First-principles data

Compound & Space group & Case & Theory & Remark & Net moment [μB per atom] & measured \\
\hline
SrVF6 & R-3m & +2% biaxial strain in the (11-20) plane & PBEsol+U & - & 0.1 & - \\
tetragonal CoCrPd$_{2}$ & P4/mmm, No. 123 & - & HSE06 & doubtful: it relaxed to a cell whose proportions differ from the given one's by over 8% & 1.6 & - \\
orthorhombic Co$_{5}$GaMoRh & Pmmm, No. 47 & - & PBEsol+SOC & - & 0.5 & - \\
hexagonal FeGe & P6/mmm, No. 191 & - & WC & - & 0.7 & FeGe (B20, P213): saturation moment per atom = 0.5 μB (bulk, field-saturated helimagnet) \\
Heusler AlCo$_{2}$Ta & - & -0.75% biaxial strain parallel to (001) & PBEsol & - & 0.5 & unstrained AlCo2Ta (Fm-3m): saturation moment per atom = 0.375 μB \\
orthorhombic Au$_{2}$Mn & Immm, No. 71 & lattice fixed to that of MnPt$_{2}$ & HSE06 & - & 1.5 & unstrained Au2Mn (I4/mmm): saturation moment per atom = 1.16 μB (in a saturating field, field-induced ferromagnetic state, above 20 kOe) \\
rhombohedral LiS$_{2}$Sm & R$\bar{3}$m, No. 166 & - & HISS & - & 1.2 & - \\
trigonal LaMnO$_{6}$Sb & P312, No. 149 & - & r2SCAN & - & 0.3 & - \\
Fe3RuPt4 & I4/mmm & - & HSE06 & not the ground state & 1.6 & - \\
tetragonal CuNi$_{4}$Rh$_{3}$ & P4/mmm, No. 123 & - & MS1 & - & 0.7 & - \\
tetragonal F$_{6}$NbV & I4/mmm, No. 139 & +4.5% biaxial strain parallel to (001) & r2SCAN & - & 0.0 & - \\
full-Heusler Fe$_{2}$MnSi & - & - & WC & - & 0.8 & saturation moment per atom = 0.65 μB (magnetization) \\
tetragonal CMgMoNi$_{2}$ & P4/mmm, No. 123 & - & MVS & - & 0.3 & - \\
cubic AlCoHfRu & F$\bar{4}$3m, No. 216 & lattice fixed to that of HfRuIrAl & HLE17 & - & 0.0 & - \\
monoclinic Fe$_{2}$O$_{7}$Sb$_{2}$ & C2/m, No. 12 & lattice fixed to that of Fe$_{2}$As$_{2}$O$_{7}$ & PBEsol+SOC & - & 0.7 & - \\
hexagonal SeV & P6$_{3}$/mmc, No. 194 & under uniaxial strain of +1% in the [0001] direction & WC & not the ground state & 1.3 & - \\
hexagonal Al$_{3}$Hf$_{2}$Mn$_{2}$ & P6/mmm, No. 191 & - & r2SCAN & not the ground state & 0.9 & - \\
L12 Mn3Pt & Pm-3m & +1.2% uniaxial strain along [110] & r2SCAN & - & 3.1 & - \\
Au2AgCoIn2 & C2 & - & r2SCAN & not the ground state & 0.3 & - \\
orthorhombic Cu$_{2}$GeO$_{4}$ & Fddd, No. 70 & +1% biaxial strain parallel to (110) & r2SCAN & - & 0.0 & - \\
cubic AlBa$_{2}$O$_{6}$Ru & Fm$\bar{3}$m, No. 225 & - & LDA & not the ground state & 0.2 & - \\
tetragonal C$_{2}$Cr$_{2}$Sr & I4/mmm, No. 139 & - & PBEsol & - & 0.0 & - \\
Sr2Co6AlGa3 & P-6m2 & - & PBEsol & - & 0.4 & - \\
MnIn & P6/mmm & - & LDA & - & 1.4 & - \\